According to DFT (r2SCAN), a (10-10)-oriented Cu2SiSe3 surface in No. 144 has a surface energy of 0.39 J/m2.

According to a hybrid's calculation of manganese's light (HSE06 ΔSCF on r2SCAN+U's structure, scaled to measurement), CaSiF6 in No. 2 has an energy of Mn²⁺'s emission of 2.27 eV.

According to a hydrogen-like model (on r2SCAN+rVV10's band mass), Ge_Tl in magnesium thallium tin arsenide Mg2TlSn2As5 in No. 21 (remark: a hydrogen-like estimate) has a defect's deepest level, from the nearer band edge of 0.01 eV and a Ge's donor level below the conduction-band bottom of 0.01 eV.

According to r2SCAN+DMFT at 600 K, paramagnetic, CuCrHfS4 in Imma (double counting: following, kelvin: 600) has a paramagnet's largest lasting local moment along one axis by DMFT of 3.04 μB.

At the DFT (r2SCAN) level, Ta3HgC2S2 in No. 166 shows a density of 10.62 g/cm³, an energy above competing phases of 58 meV/atom, a cohesive energy of 6.47 eV/atom and a states at Fermi level of 0.45 per eV per atom.

According to r2SCAN+D4, Au in No. 63 has a formation energy of 0.04 eV/atom.

According to DFT (r2SCAN), the cobalt copper germanide CoCu21Ge3 in No. 63 has a bulk modulus of 153 GPa.

According to DFT (r2SCAN), the platinum zinc silicide PtZnSi in No. 216 has a formation energy of -0.47 eV/atom.

At the DFT (r2SCAN) level, BaHfSi3O9 in No. 188 shows a formation energy of -3.31 eV/atom.

At the r2SCAN+U level, a (211)-oriented surface of yttrium nickel oxide Y2Ni2O7 in No. 227 (spin-unpolarized) shows a surface energy of 1.66 J/m2.

According to DFT (r2SCAN), the potassium niobium oxide KNb5O8 in No. 83 has a net magnetic moment of 0.00 μB/atom.

At the HSE06 with spin-orbit coupling where it matters, at 300 K level, the thulium silver selenide TmAgSe2 in No. 62 (remark: without spin-orbit coupling) shows a density-of-states mass of the holes in HSE06 of 1.69 mₑ.

At the r2SCAN+rVV10 level, the tin germanide SnGe9 in No. 4 shows a density of 5.43 g/cm³, an energy above competing phases of 32 meV/atom and a cohesive energy of 3.97 eV/atom.

At the r2SCAN+rVV10 level, the (012) surface of LiSr3AlSb2Se2 in P21/c shows a surface energy of 0.73 J/m2.

According to DFT (r2SCAN), the (211) surface of Ac3AlN in Pm-3m has a surface energy of 0.84 J/m2.

At the DFT (r2SCAN) level, a (120)-oriented surface of strontium lanthanum ruthenium oxide SrLaRu2O6 in No. 31 shows a surface energy of 1.38 J/m2.